Calculated properties

Within rev-vdW-DF2, AlB2-type ZrB2 (space group P6/mmm) is found to have a cell volume per atom of 10.2 Å^3/atom. In the lab, it shows a volume of 10.18 Å³/atom (diffraction).
Cs2Hg3I8 (space group Cm, monoclinic) was studied in vdW-DF-cx, where its a equals 7.346 Å, its unit-cell edge length b equals 21.809 Å, its unit-cell edge length c equals 7.628 Å and its ∠(a, c) equals 110.35 °.
PbSiO3 (space group P2/c, monoclinic) was studied in vdW-DF2, where its cell volume per atom equals 16.1 Å^3/atom. In experiments on it, the volume is 14.93 Å³/atom (diffraction).
TaPt3 (space group P2_1/m, monoclinic) was studied in HSE, where its heat of formation equals -0.86 eV/atom.
BaV2O6·H2O (space group P2_12_12_1, orthorhombic) (with r2SCAN cell and atomic positions) was studied in HSE, where its calculated Eg^dir equals 4.77 eV.
Within RPBE, tetragonal CsAuI3 perovskite is found to have a heat of formation of -0.74 eV/atom.
Within GGA-PBE, NaIn(TeO3)2 (space group Pbca) is found to have a heat of formation of -1.30 eV/atom.
zircon-type LuPO4 (space group I4_1/amd, tetragonal) was studied in rVV10, where its cell volume per atom equals 11.8 Å^3/atom. Measurements on it find a volume of 11.44 Å³/atom (298 K, diffraction).
Within PET-OMat (a learned potential that was trained on PBE), at its own relaxed structure and not DFT's, CrB-type NiB is found to have a cell volume per atom of 8.0 Å^3/atom. When it is measured, the volume is 8.02 Å³/atom (diffraction).
Within optB86b-vdW, GdFeO3 (space group Pnma) is found to have a B0 of 176 GPa. In experiments on it, the bulk modulus is 182.9 GPa (orthorhombic perovskite, single crystal, high-pressure single-crystal X-ray diffraction).
FeAl2O4 spinel was studied in MS2 (remark: in its own antiferromagnetic order), where its total magnetic moment per atom equals 0.00 μB per atom.
Ni2TiSn (space group Fm-3m) was studied in LDA, where its a equals 5.977 Å. As measured, Ni2TiSn (Fm-3m) has a = 6.09 Å.
Within HSE, layered Cs3Sb2I9 is found to have a heat of formation of -0.99 eV/atom.
Within HSE06+D3, Be2(BO3)(OH) (space group Pbca, orthorhombic) is found to have a high-frequency dielectric constant of 2.51.
TmPO4 (space group I41/amd) was studied in revPBE, where its a equals 6.954 Å and its unit-cell edge length c equals 6.014 Å. Experimentally, it has a = 6.848, c = 5.994 Å (zircon).
Within r²SCAN, chrysoberyl (BeAl2O4) is found to have a heat of formation of -3.22 eV/atom. When it is measured, the formation enthalpy is -2301 kJ/mol, or -3.407 eV/atom (298 K, Kubaschewski's thermochemical tables).
Within GGA-PBE, HgF (space group I4/mmm, tetragonal) is found to have a heat of formation of -1.20 eV/atom. Experimentally, it has a formation enthalpy of -485 kJ/mol for Hg2F2 (298 K).
MgAl2O4 spinel (space group Fd-3m, cubic) was studied in PET-OMat, Reuss's bound at 300 K, on a structure that the potential relaxed and DFT didn't, where its B0 equals 174 GPa. Experiment gives it a bulk modulus of 202 GPa (spinel).
Within PET-MAD (a learned potential that was trained on r²SCAN), at its own relaxed structure and not DFT's, hexagonal WC (space group P-6m2, hexagonal) is found to have a cell volume per atom of 10.5 Å^3/atom. When WC (P-6m2) is measured, the volume is 10.32 Å³/atom (diffraction).
Within vdW-DF2, Pd2Al (space group Pnma, orthorhombic) is found to have a cell volume per atom of 16.1 Å^3/atom.
Within r²SCAN0, α-quartz-type GaAsO4 (space group P3121) is found to have a heat of formation of -1.70 eV/atom. As measured, GaAsO4 (P3121) has a formation enthalpy of -240.6 kcal/mol (298 K).
Within vdW-DF3-opt2, CeVO4 (space group I41/amd) is found to have a cell volume per atom of 14.3 Å^3/atom. When it is measured, the volume is 14.73 Å³/atom (diffraction).
Within r²SCAN+D4, rock-salt LiBr (space group Fm-3m) is found to have a total (electronic + ionic) dielectric constant of 13.3. In the lab, it shows a static permittivity of 12.8 (NaCl structure, 200 K).
EuTiO3 (space group Pm-3m) was studied in r²SCAN+rVV10, where its B0 equals 201 GPa. As measured, EuTiO3 (Pm-3m) has a bulk modulus of 180.9 GPa (cubic perovskite, powder, 300 K, high-pressure x-ray diffraction).
Within revPBE+D3, Lu5In3 (space group P6_3/mcm, hexagonal) is found to have a heat of formation of -0.35 eV/atom.
CoCr2O4 spinel was studied in PBE+U, where its calculated band gap equals 2.38 eV. In the lab, CoCr2O4 (Fd-3m) shows a band gap of 2.5 eV (single crystal, 10 K, optical conductivity onset from reflectivity).
alpha-MoO3 was studied in r²SCAN, where its cohesive energy equals 5.58 eV/atom. Experimentally, MoO3 (Pnma) has a cohesive energy of 5.5367 eV per atom (rhombic, 0 K).
dioptase (CuSiO3·H2O) was studied in rev-vdW-DF2, where its cell volume per atom equals 10.1 Å^3/atom. Experiment gives it a volume of 9.34 Å³/atom (diffraction).
Ba3P3O10Cl (space group Pca2_1, orthorhombic) was studied in GGA-PBE, where its cell volume per atom equals 17.3 Å^3/atom. Measurements on it find a volume of 16.64 Å³/atom (293 K, diffraction).
zinc-blende InP (space group F-43m) was studied in r²SCANh, where its B0 equals 71 GPa. As measured, it has a bulk modulus of 71.1 GPa (zincblende, ultrasonic).
berthierite (FeSb2S4) was studied in revPBE+D3 (remark: D3 may have made this false; in its own antiferromagnetic order), where its total magnetic moment per atom equals 0.00 μB per atom.
chalcostibite CuSbS2 was studied in revPBE, where its total (electronic + ionic) dielectric constant equals 25.0. As measured, it has a static permittivity of 100 (295 K, at 10 GHz, along chain axis).